- cubic zirconium oxysulfide(001), film thickness 11.4 Å: DFT-HSE06 calculated band gap E$_g$ 2.95 eV
- 4H-germanium(0001) [P6$_3$/mmc], 13.3 Å layer with hydrogen surface passivation: DFT-PBE (remark: doubtful: the gap is so narrow that the bands may be crossed or inverted) calculated band gap E$_g$ 0.12 eV
- InAlSb2 [R3m], (11-20) surface, 9.0 Å film: MS2 calculated band gap E$_g$ 0.90 eV
- Cd3ZnSSe3 [Cm], (010) surface, 10.4 Å film: DFT-HSE06 calculated band gap E$_g$ 2.55 eV
- B2 rubidium bromide(110), film thickness 17.3 Å: PW91 calculated band gap E$_g$ 3.78 eV [experiment: bulk RbBr (rocksalt, Fm-3m): band gap 7.4 eV]
- CdHgBe2S4 [P3m1], (11-20) surface, 5.6 Å film: PBE0@PBE calculated band gap E$_g$ 3.76 eV
- cubic ordered AgBr$_{0.25}$Cl$_{0.75}$ [Pm-3m]: GFN1-xTB (tight binding) calculated band gap E$_g$ 1.64 eV
- monoclinic Pt$_2$AgCu$_4$Al$_3$(010) [Cm], film thickness 8.4 Å: DFT-PBE calculated band gap E$_g$ 0.00 eV
- ZrTi2SnS8 [P2], sheet, 2 layers: DFT-HSE06 (remark: doubtful: the cells may differ in a second way, such as a distortion that only some of them made, so their differences needn't come from the stated change) calculated band gap E$_g$ 1.06 eV
- trigonal ordered Ga$_{0.75}$Al$_{0.25}$N(11-20) [P3m1], film thickness 7.9 Å: HSE06@PBE calculated band gap E$_g$ 3.20 eV [experiment: Ga0.75Al0.25N (alloy, amorphous): optical gap 4.1 eV (film, from transmission cutoff near 300 nm, UV-visible transmission)]
- pyrite-type iridium dioxide(001), film thickness 7.3 Å: revPBE calculated band gap E$_g$ 0.00 eV [experiment: bulk IrO2 (rutile, P42/mnm): band gap 0 eV (metallic, no gap)]
- In3Al2AsSb4 [Cm]: DFT (LDA) calculated band gap E$_g$ 0.00 eV
- InSe [R3m], sheet, 3 layers: DFT-HSE06 calculated band gap E$_g$ 1.52 eV [experiment: InSe (gamma, layered, R3m): optical gap 1.9 eV (few layers, 2 layers, photoluminescence)]
- monoclinic ordered Sn$_{0.5}$Ge$_{0.5}$Te(010) [Cm], film thickness 8.5 Å: DFT (LDA) calculated band gap E$_g$ 0.42 eV
- monoclinic KHS (potassium hydrogen sulfide) [P2$_1$/m]: PBE+D3 calculated band gap E$_g$ 3.38 eV
- rhombohedral GaAlO$_3$ [R3c]: GW (G0W0@PBE) calculated band gap E$_g$ 5.74 eV [experiment: GaAlO3 (alloy, R-3c): band gap 6.45 eV (film, XPS energy-loss onset)]
- ordered In$_{0.5}$Ga$_{0.5}$S$_{0.5}$Te$_{0.5}$, sheet: DFT-HSE06 calculated band gap E$_g$ 0.71 eV
- α-germanium monoselenide [Pnma]: DFT (LDA) calculated band gap E$_g$ 0.57 eV [experiment: band gap 1.2 eV (optical)]
- AlN (aluminum nitride), sheet: MS2 calculated band gap E$_g$ 3.18 eV
- trigonal ordered Hf$_{0.25}$Zr$_{0.75}$Se$_2$ [P-3m1], sheet, 3L: PBE0@PBE calculated band gap E$_g$ 1.74 eV
- orthorhombic HfVO$_4$ [Pmc2$_1$]: LDA+U calculated band gap E$_g$ 1.30 eV
- alpha-gallium(III) oxide(0001), film thickness 6.8 Å: DFT-PBE calculated band gap E$_g$ 2.88 eV [experiment: bulk Ga2O3 (α, corundum, R-3c): band gap 5.1 eV]
- rhombohedral Hf$_2$Ti$_2$CN$_3$ [R-3m]: DFT-r2SCAN calculated band gap E$_g$ 0.00 eV
- cubic CdH$_2$(111) [Fm-3m], film thickness 11.7 Å: r²SCAN+D3(BJ)-ATM calculated band gap E$_g$ 0.00 eV